Computed values

* MnGa2S4 (space group I-4), spins alternating (001) planes: PBEsol average volume per atom 21.2 Å3/atom [measured: MnGa2S4 (C2/c): volume = 20.77 Å³/atom (diffraction)]
* La$_{5}$Sb$_{3}$ (space group P6$_{3}$/mcm): r2SCAN E$_{f}$ -1.18 eV/atom [measured: formation enthalpy = -853.7 kJ/mol (300 K, direct-reaction isoperibol calorimetry)]
* Al$_{3}$P$_{2}$As (space group P3m1): PBE+D3 (remark: without LO-TO splitting) maximum zone-center phonon frequency (no LO-TO splitting) 437 cm-1
* MgSiAs2 (space group Pna21): PET-OMat-S (machine-learned potential) B$_{0}$ 57 GPa
* MgPt$_{2}$ (space group Fd$\bar{3}$m), on the lattice of NaPt2: PBE B$_{0}$ 135 GPa
* MgFeClBr3, sheet, +2% uniaxial strain in its plane, at right angles to a shortest lattice vector: HSEsol highest spin moment of any atom 3.618 μ_B
* Hg3SSeTe (space group Imm2, no. 44): optB88-vdW calculated band gap 0.00 eV
* cubic perovskite CsCdBr3 (space group Pm-3m), on the lattice of CsGeBr3: LDA (VWN) (remark: doubtful) harmonic average of the effective mass of holes over crystal directions 1.228 m_e
* InGaCl$_{2}$Br$_{2}$ (space group C2/m), -1% biaxial strain in the (100) plane: rev-vdW-DF2 a-axis lattice constant 11.67 Å, lattice constant b 3.665 Å, cell length c 8.090 Å, density 4.287 g/cm^3, mean nearest-neighbour distance 2.585 Å, minimum first-shell distance around In 3.171 Å
* body-centered tetragonal zinc oxide: LDA B$_{0}$ 149 GPa [measured: ZnO (4-coordinated): bulk modulus = 142.6 GPa]
* ordered In$_{0.25}$Sc$_{0.75}$N (space group C2/m): PBEsol electron effective mass m* 0.48 m_e
* CsCl-type LaZn (space group Pm-3m): AM05 E$_{f}$ -0.18 eV/atom [measured: formation enthalpy = -59.99 kJ/mol (powder, 298 K, solution calorimetry in liquid tin)]